Simulation summary

Within DD-RSH-CAM, a neutral W vacancy (VW) (site 2 of 2) in HfWO5 (Pm, monoclinic) (28 atoms per supercell) (remark: doubtful) is found to have a theoretical widest gap near the Fermi level of 1.740 eV, a theoretical gap between filled and empty levels of 1.740 eV, a net spin moment of the cell of 2 μB and a largest spin moment on one atom of 0.789 μB. Within PBEsol, substitutional In on the Cd site (InCd) (site 2 of 2) in ordered Cd0.75Zn0.25S (P-4m2, tetragonal) (1 in every 12 substituted) is found to have a theoretical widest gap near the Fermi level of 1.005 eV and a theoretical gap between filled and empty levels of 0.000 eV. Within DD-RSH-CAM, SrZn2F6 (P-31m, trigonal) is found to have a theoretical widest gap near the Fermi level of 11.83 eV and a theoretical gap between filled and empty levels of 11.83 eV. In the lab, Cu3AsS4 (Pmn21) shows a band gap of 1.28 eV (powder, diffuse reflectance absorption edge). Within revPBE0, Cu3AsS4 (Pmn2_1, orthorhombic) (remark: doubtful) is found to have a theoretical widest gap near the Fermi level of 2.010 eV. Within GW (G0W0@PBE), ordered Cd0.625Zn0.375Se (Cm, monoclinic) is found to have a theoretical widest gap near the Fermi level of 1.325 eV and a theoretical gap between filled and empty levels of 1.325 eV. A neutral Mg vacancy (VMg) (site 1 of 3) in ordered Mg1.5Cd0.5SnO3 (Pm, monoclinic) (24 atoms per supercell) was studied in HSE06+D3, where its theoretical widest gap near the Fermi level equals 1.117 eV and its theoretical gap between filled and empty levels equals 1.117 eV. ZnInGeN3 (P2_1, monoclinic) was studied in HSE06, where its theoretical widest gap near the Fermi level equals 2.129 eV and its theoretical gap between filled and empty levels equals 2.129 eV. Within HSE06+D3(BJ), BiSbSe3 (Pmn2_1, orthorhombic) is found to have a theoretical widest gap near the Fermi level of 1.248 eV and a theoretical gap between filled and empty levels of 1.248 eV.